Calculated properties

* BaIr2Se4 (P21/m): HSE06 computed least direct gap 1.99 eV
* demicheleite-(Br) (BiSBr) (Pnma): r²SCAN+rVV10 volume 27.3 Å³ per atom [measured: volume = 26.00 Å³/atom (diffraction)]
* orthorhombic BaCuF4 (No. 36): r²SCAN density 5.34 g/cm³, energy above competing phases 0 meV/atom, cohesive energy 4.61 eV/atom
* Nb9Se (Cmcm): r²SCAN+rVV10 computed band gap 0.00 eV
* Sr5Mn2O9 (Imm2): r²SCAN+U largest atomic moment 2.54 μB, magnetisation 0.00 T, lead of parallel spins over the best other order -10 meV per magnetic atom
* tetragonal LaRuSi3 (No. 107): PBE volume 18.2 Å³ per atom
* hexagonal SrNi3Ge2 (No. 194): r²SCAN density 6.80 g/cm³, energy above competing phases 82 meV/atom, cohesive energy 4.29 eV/atom, states at Fermi level 0.48 per eV per atom
* hexagonal KSc(CO3)2 (No. 174): r²SCANh volume 12.9 Å³ per atom
* tetragonal ThMnCoGe2 (No. 139): r²SCAN (remark: the magnetic order is undecided) net moment 0.76 μB per atom
* MnF3 (C2/c): r²SCAN+U+rVV10 net moment 1.00 μB per atom
* orthorhombic cesium chromium trichloride (No. 63): r²SCAN+U volume 28.7 Å³ per atom [measured: CsCrCl3 (P63mc): volume = 28.38 Å³/atom (diffraction)]
* Rb2Cu4TeS3 (P4/mmm): r²SCAN volume 21.7 Å³ per atom